Computed values

KFeSe2 (space group C2/c), +1.5% biaxial strain in the (001) plane, other dimensions held
functional: LDA
remark: doubtful
electron effective mass: 2.45 m_e

Si, sheet
functional: GFN1-xTB (tight binding)
remark: without LO-TO splitting
highest zone-center phonon: 584 cm-1

TiCo₂Cu (space group P3m1)
functional: PBEsol
density of states within about 0.2 eV of the Fermi level: 0.955 states/eV per atom
mean Fermi velocity: 2.443 10⁵ m/s
spin polarisation near the Fermi level: -31.05 %
largest spin moment on one atom: 1.581 μB

ordered Mg₀.₅Zn₀.₅Se (space group P3m1), -1.6% biaxial strain in the (0001) plane
functional: PBEsol+D3(BJ)
energy relative to the unstrained cell: 3.574 meV/atom
mean in-plane stress, positive in tension: -1.531 GPa

TiTaAl₂ (space group C2/m), -0.75% uniaxial strain along [010]
functional: PBEsol
calculated band gap: 0.00 eV

PtCo₅Pd₂ (space group P3m1)
functional: EAM (force field)
shear modulus (Hill average): 60.86 GPa
Young's modulus (Hill average): 165.8 GPa
elastic constant C11: 283.8 GPa
elastic constant C12: 176.1 GPa
elastic constant C13: 142.3 GPa
elastic constant C33: 315.6 GPa

BaIn₂ (space group P4/nmm)
functional: HSE06
calculated band gap: 0.00 eV

Li₂AuSn (space group F4̄3m), at 5 GPa
functional: PBE
density of states within about 0.2 eV of the Fermi level: 0.242 states/eV per atom
mean Fermi velocity: 10.82 10⁵ m/s

HfWO₅ (space group C2), +3.6% biaxial strain in the (100) plane
functional: HSE06@PBE
calculated smallest direct gap: 4.076 eV

Pb2ZrSnO6 (space group Pmm2)
functional: r²SCAN
lattice constant a: 4.137 Å
lattice constant b: 5.822 Å
lattice constant c: 5.913 Å
density: 8.400 g/cm³
mean distance to the nearest neighbour: 2.110 Å
shortest distance from Zr to its first shell of neighbours: 2.035 Å

Bi2Al4O9 (space group Pbam), -1% biaxial strain in the (001) plane
functional: PBE
volume: 12.2 Å³/atom
experiment: unstrained Bi2Al4O9 (Pbam): volume 11.87 Å³/atom (diffraction)

Sr₂RhO₄ (space group I4/mmm), at 10 GPa
functional: PBEsol
remark: doubtful
magnetic moment: 0.10 μB/atom